DFT results

| crystal | symmetry | case | functional | remark | result | experiment |
|---|---|---|---|---|---|---|
| W-Cu-Al compound WCuAl | Imma | in the TaCuAl lattice | r2SCAN | - | resistivity ρ at 300 K 40.4 micro-ohm cm | - |
| ordered TiW0.5Mo0.5SSe3 | Pmm2 | - | v2-sregTM | - | density of states within about 0.4 eV of the Fermi energy 0.536 states/eV per atom | - |
| sodium iridium telluride (NaIrTe2) | P63/mmc | (0001)-plane biaxial strain: +1.5% | PET-OMat-S (machine-learned potential) | - | strain energy 4.526 meV atom⁻¹; average in-plane stress (σxx + σyy)/2 (tensile > 0) 1.811 GPa | - |
| Ni-Ti compound NiTi | P21/m | +2% [100] uniaxial strain, lateral dimensions fixed | PET-OMAD-S (machine-learned potential) | without LO-TO splitting | highest-frequency Γ mode without LO–TO splitting 248 cm^-1 | - |
| KNO3 | R32 | - | HSE06 | - | calculated smallest valence-to-conduction band gap at the same k-point 5.373 eV | - |
| Ba-Ag-Ga compound BaAgGa3 | I-4m2 | in the BaMgGa3 lattice | PBEsol | without LO-TO splitting | highest-frequency Γ mode without LO–TO splitting 162 cm^-1 | - |
| scandium silver fluoride (ScAgF4) | P4/mmm | - | r2SCAN | - | CBM effective mass 0.64 m_e | - |
| Ir-Al compound IrAl5 | Pmmm | - | HSE06 | - | formation enthalpy -0.37 eV/atom | - |
| PtSeTe | C2/m | - | HSE06+D3(BJ) | - | calculated VBM–CBM gap 0.00 eV | - |
| LaYMo2N6 | Pm | - | AM05 | - | CBM effective mass 0.78 m_e | - |
| H3OI | R3m | in the H3OBr lattice | LDA | doubtful: it relaxed to a cell whose proportions differ from the given one's by over 8%; without LO-TO splitting | highest-frequency Γ mode without LO–TO splitting 2764 cm^-1 | - |
| germanium carbide | P42/mnm | - | PBEsol | - | volume per atom 12.6 Å³ per atom | - |
| Ca-Y-Ag-Au compound CaY2Ag2Au | I4mm | - | r2SCAN+SOC | - | formation enthalpy -0.54 eV/atom | - |
| magnesium tungstate | C2/c | - | r2SCAN | - | calculated VBM–CBM gap 4.23 eV | MgWO4 (wolframite, P2/c): band gap = 4.06 eV (direct, optical absorption) |
| ordered MgSi0.75Ge0.25N2 | P1 | uniaxial strain ε = +2.4% along [010] | r2SCAN | - | volume per atom 11.0 Å³ per atom | - |
| SbTe5 | P2/m | (001)-plane biaxial strain: +2% | HSE06 | - | calculated VBM–CBM gap 0.00 eV | - |
| ordered Hg0.8Zn0.2S0.8Se0.2 | R3m | in the Cd4ZnS4Se lattice | HSE06 | - | calculated VBM–CBM gap 0.71 eV | - |
| Ca4NSbTe | Cmcm | - | PET-OMat-S (machine-learned potential) | - | K0 45 GPa | - |
| SnTi3CGe3 | P3m1 | - | SevenNet-0 (machine-learned potential) | - | formation enthalpy 0.25 eV/atom | - |
| InGa5AlSb7 | R3m | - | HSE12s | - | volume per atom 29.8 Å³ per atom | - |
| K2NaLiSSe | Pmm2 | +0.5% biaxial strain in the (100) plane | r2SCAN+D3(BJ) | - | strain energy 0.225 meV atom⁻¹; average in-plane stress (σxx + σyy)/2 (tensile > 0) 0.286 GPa | - |
| calcium cadmium zinc telluride (CaCd2ZnTe4) | R3m | - | PBEsol | - | volume per atom 34.4 Å³ per atom | - |
| ordered Ba2CuAs0.5P0.5 | P2/m | - | PET-MAD-S 1.6 (machine-learned potential) | - | volume per atom 36.3 Å³ per atom | - |
| monoclinic arsenic triselenide | P21/c | (010)-plane biaxial strain: +0.75% | HSE06+D3(BJ) | - | calculated smallest valence-to-conduction band gap at the same k-point 2.353 eV | unstrained As2Se3 (phase not stated): smallest direct gap = 2.0 eV (single crystal, 300 K, optical absorption) |
| ordered YAgZn0.5Hg0.5Ga2 | C222 | - | HISS | - | calculated VBM–CBM gap 0.00 eV | - |
| Ta3Cr5 | P4/mmm | - | PET-OMat-S (machine-learned potential) | - | lowest optical phonon frequency at Γ (imaginary shown as negative) 58.44 cm^-1 | - |
| GaMoO4F | P4/nmm | - | HSE12s | - | lowest optical phonon frequency at Γ (imaginary shown as negative) -43.81 cm^-1 | - |
| Ta-Au-Zn compound TaAuZn2 | Fm-3m | - | MACE-MPA-0 (machine-learned potential) | - | K0 131 GPa | - |
| CaSbO2Cl | P21/m | -2% biaxial strain in the (001) plane | r2SCAN | without LO-TO splitting | highest-frequency Γ mode without LO–TO splitting 649 cm^-1 | - |
| WOCl4 | P-1 | - | rVV10 | - | volume per atom 23.7 Å³ per atom | WOCl4 (I4): volume = 23.94 Å³/atom (diffraction) |
| Y-Ni-Sn compound YNi4Sn | Cmmm | - | PBEsol | - | K0 151 GPa | - |
| Zr-Ag-Cu compound Zr2AgCu | P4mm | - | PET-MAD-S 1.6 (machine-learned potential) | - | Hill shear modulus 44.95 GPa; Young's modulus E in the Hill approximation 117.5 GPa; elastic tensor component C11 136.0 GPa; elastic tensor component C12 89.38 GPa; elastic tensor component C13 76.45 GPa; elastic tensor component C33 156.3 GPa | - |